[DFT-PBEsol] MgFe₂ [Fd3̄m]: cell parameter a = 6.758 Å
[DFT-PBEsol] IrSb [P63/mmc], (11-20) surface, 8.0 Å film: work function = 4.97 eV
[r²SCAN+SOC] Hf2Mn3Ga [R-3m], Zr substituting for Hf, 1 in 8: DOS within ~0.4 eV of EF = 0.938 states/eV per atom
[DFT-HSE06] chromium tetraboride [Immm]: compression modulus = 301 GPa [measured: CrB4 (Pnnm): bulk modulus 232 GPa]
[MS-B86bl] Ca3PtZn8 [R-3m], neutral Ca vacancy (16-fold site), 48-atom cell: DOS within ~0.4 eV of EF = 0.401 states/eV per atom
[HSE12] GaGeSb [R-3m], (11-20) surface, 8.4 Å film (remark: doubtful: it includes the strain energy of another functional's geometry): surface formation energy = 0.75 J/m2
[DFT-r2SCAN] Zr₂Rh₂Ag [P4/mbm], substitutional Nb on the Zr site, 1 in 12: substitution energy E_sub = 1.08 eV
[DFT (LDA)] BiIn₃Se₆ [P2₁/m], substitutional Pb on the Bi site, 1 in 4 (remark: doubtful: it includes the strain energy of another functional's geometry): substitution energy E_sub = 0.29 eV
[DFT (LDA)] Rb2NiH4 [I4/mmm], (100) surface, 14.6 Å film: electron affinity χ = 2.43 eV
[r²SCAN+D3(BJ)] HfTaS₃Se [Pm], two-dimensional (2D) nanosheet, 1 layer: formation energy from the elements = -1.37 eV atom⁻¹
[DFT (LDA)] Sc₅Co₂ (110) [C2/c], 10.8 Å film (remark: doubtful: it includes the strain energy of another functional's geometry): surface formation energy = 1.49 J/m2
[DFT-PBEsol] In₃Al₂P₅ [C2/m]: cell parameter a = 12.46 Å, length of lattice vector b = 3.725 Å, c lattice constant = 9.244 Å, crystallographic density Dx = 4.950 g cm⁻³, mean nearest-neighbor separation = 2.581 Å, angle β between the conventional lattice vectors a and c = 120.1 deg
[BEEF-vdW] Mo₄As₃P [Pm], substitutional Sb on the As site (site 1 of 3), 1 in 12: DOS within ~0.4 eV of EF = 0.661 states/eV per atom
[DFT-HSE06] Pd5GaP [P4/mmm], Zn substituting for Ga, 1 in 4: DOS within ~0.4 eV of EF = 0.139 states/eV per atom
[AM05] manganese monoboride [Cmcm], substitutional Cu on the Mn site, 1 in 12: DOS within ~0.4 eV of EF = 0.664 states/eV per atom, near-EF spin polarization = 19.61 %, M_tot per cell = 17.72 μB, largest local magnetic moment (spin contribution) = 1.765 μB
[DFT-HSE06] orthorhombic lanthanum indate [Pnma], substitutional Ga on the In site, 12.5% Ga: cell parameter a = 5.900 Å, length of lattice vector b = 8.186 Å, c lattice constant = 5.691 Å, average nearest-neighbor distance at the 6-coordinate dopant site = 2.038 Å, ΔV/V (per-atom volumes) = -1.797 %